Crystal & Symmetry & Case & lab value & Method & Result \\
\hline
InAs at +1.3% strain & - & - & - & VASP (HSE06, coarse mesh) & log10 of the direct hole Auger coefficient Cp -27.27 cm⁶/s; height of the lowest X or L valley 1.19 eV \\
S5SrY4 & I4/mmm & - & - & DFT (r2SCAN) & net magnetic moment 0.00 μB/atom \\
Li4O4S2 & I41/amd & - & - & DFT (r2SCAN) & formation energy -1.79 eV/atom \\
Cu3InMgZn(10-11) & R3m & - & - & RPBE & adsorption energy of H by RPBE -0.15 eV; adsorption energy of CH3 by RPBE 1.04 eV; adsorption energy of H less that of CH3 by RPBE -1.19 eV \\
lithium zinc vanadate & R-3 & - & - & DFT (r2SCAN) & volume 13.0 Å³/atom \\
nitrogen-doped CuGaS2 containing 40 mol% CuAlS2, with a dopant concentration of 10^17.2 cm⁻³, grown at 850 °C with anion and copper shares of 1 and 1 respectively & - & - & - & VASP (PBEsol) & log10 of the compensating charge per cm³ 17.18; supersaturation 0.739 eV \\
thallium vanadium sulfide & I-43m & - & volume 26.41 Å³/atom (diffraction) & r2SCAN+rVV10 & volume 26.4 Å³/atom \\
tin selenohypodiphosphate & P21/c & - & volume 25.23 Å³/atom (diffraction) & r2SCAN+rVV10 & volume 25.9 Å³/atom \\
ZrO2: monoclinic ZrO2 with 1 Nb added, and 2 O and 1 Zr removed, in charge state +2, structure fb6614 & - & - & - & our DFT code (PBEsol) & energy from the start -0.21 eV \\
silver tantalate & R-3c & - & - & DFT (r2SCAN) & formation energy -2.23 eV/atom \\
La3PdAg2In3 & P-62m & (11-21) surface & - & PET-MAD & adsorption energy of whole N2 by a learned potential, which relaxed the structures -1.29 eV \\
Al3GaSb4 & P-43m & - & - & hybrid DFT (HSE06) & calculated least direct gap 1.34 eV \\
Ca3AsBr3 & Pm-3m & - & - & r2SCAN+rVV10 & formation energy -2.05 eV/atom \\
2% tensile-strained CN/Si2/Br with a sheet electron concentration ns = 20×10¹² cm⁻² & - & - & - & VASP (PBE, rigid bands) & gate voltage -1.59 V; capacitance-equivalent thickness 1.72 nm \\
InSe with 20% GaSe, doped with 10^15 cm⁻³ Mg, grown at 325 °C with anion share 0.6 & - & - & - & our DFT code (r2SCAN) & log10 of the holes per cm³ 14.99; log10 of the compensating charge per cm³ 12.9; log10 of the solubility per cm³ 12.84; supersaturation 0.260 eV \\
Cd5H6O8(10-11) & R-3m & - & - & r2SCAN+rVV10 & surface energy 0.83 J/m2 \\
Cl4Cs2I2Pd(112) & I4/mmm & - & - & r2SCAN+rVV10 & surface energy 0.25 J/m2 \\
La2ZnNiO6 & R-3 & - & - & r2SCAN+U & volume 11.5 Å³/atom \\
K2Se6Tc3 & C2/c & - & - & DFT (r2SCAN) & density 5.18 g/cm³; energy above competing phases -131 meV/atom; cohesive energy 4.13 eV/atom \\
layer of gold on the (111) face of iridium & - & - & - & VASP (RPBE) & lowest exchange energy with the second layer 1.45 eV; height of OH above the scaling line 0.18 eV; overpotential of oxygen reduction 0.789 V; dissolution potential 1.58 V \\
PtTe2 & Pbca & - & - & r2SCAN+D4 & net magnetic moment 0.00 μB/atom \\
CaHf11N16Rb2 & P-3m1 & gap: HSE06, wavelength: 589, thickness: 500 & - & r2SCAN with independent particles and HSE06's gap, at long wavelengths & long-wave refractive index by independent particles 2.52; long-wave birefringence by independent particles 0.272 \\
CsPt4Ge4 & I4/m & - & - & DFT (PBE) & net magnetic moment 0.00 μB/atom \\
Tb2TiN2S2 & I4/mmm & - & - & DFT (r2SCAN) & volume 15.8 Å³/atom \\